Ni1 Pr1 [Cmcm] was studied in GGA-PBE, where its mean atomic volume equals 22.6 Å³ per atom. Experiment gives it a volume of 22.06 Å³/atom (diffraction).
Within GGA-PBE, AlB2-type holmium diboride is found to have an a of 3.281 Å and a unit cell dimension c of 3.835 Å. In the lab, HoB2 (P6/mmm) shows a = 3.281 Å (AlB2 type).
Within SCAN, fluorapatite (calcium fluoride phosphate) is found to have a formation energy per atom of -3.29 eV per atom. As measured, it has a formation enthalpy of -3.3432 eV/atom (apatite, 298.15 K).
Within SCAN, Zr2InC MAX phase [P63/mmc] is found to have an isotropic shear modulus of 89.1 GPa, an isotropic Young's modulus of 217 GPa, an isotropic Poisson ratio ν of 0.219, an elastic stiffness c11 of 267 GPa, an elastic stiffness c12 of 67.7 GPa and an elastic stiffness c13 of 65.0 GPa.